Computed values

Within DFT-LDA, hexagonal ordered Hf₀.₅Zr₀.₅N (P6̄m2, #187) (ε_biax = +0.8% in the (0001) plane) is found to have a V/N of 11 Å^3/atom.
Within r2SCAN meta-GGA, InN is found to have a K0 of 139 GPa. As measured, it has a bulk modulus of 140 GPa (wurtzite, 300 K, adiabatic, derived from measured elastic constants).
cubic RuSrO₃ (Pm3̄m, #221) was studied in PW91 (remark: not the ground state), where its net spin moment equals 0.4 Bohr magnetons per atom. Measurements on RuSrO3 (orthorhombic distorted perovskite (GdFeO3 type), Pnma) find a saturation moment per atom of 0.28 μB (high-field magnetization).
trigonal VTiHfN₃ (P3̄m1, #164) (using the HfTiNbN₃ cell parameters) was studied in r2SCAN meta-GGA, where its density of electronic states g(E) within roughly 0.4 eV on either side of the Fermi level equals 0.566 states/eV per atom.
delafossite CuScO₂ (R3̄m, #166) was studied in CHGNet 0.3.0 (machine-learned potential), where its V/N equals 13 Å^3/atom. As measured, CuScO2 (R-3m) has a volume of 12.75 Å³/atom (diffraction).
trigonal SnRbCsF₆ (P3̄m1, #164) (P3̄m1 atomic arrangement with 100% mixed pairs) was studied in MS2 (remark: doubtful: it includes the strain energy of another functional's geometry), where its ΔE vs. P3m1 order equals -0.007 meV per atom.
Within DFT (PBEsol), orthorhombic VTiO₄ (Pnc2, #30) (-3% uniaxial strain parallel to [001]) is found to have a density of electronic states g(E) within roughly 0.4 eV on either side of the Fermi level of 0.417 states/eV per atom, a spin polarisation near the Fermi level of 91.49 %, a maximum atom-resolved spin moment of 0.934 Bohr magnetons, an energy relative to the unstrained structure of 6.932 meV per atom and a uniaxial tensile stress (negative in compression) of -7.318 GPa.
Within r2SCAN meta-GGA, tetragonal SiO₂ (I4₁/amd, #141) is found to have a V/N of 9 Å^3/atom. When SiO2 (P3221) is measured, the volume is 12.56 Å³/atom (diffraction).